* La2MgTiO6 (lanthanum magnesium titanate) [R-3]: r2SCAN volume per atom 12.1 A^3/atom; vs lab value: La2MgTiO6 (P21/c): volume 12.10 Å³/atom (diffraction)
* Ca2Pd2Ag [Immm]: r2SCAN PDOS(E_F) of calcium 3d orbitals per eV per atom of Ca 0.22, PDOS(E_F) of palladium 4d orbitals per eV per atom of Pd 0.11, PDOS(E_F) of silver 4d orbitals per eV per atom of Ag 0.039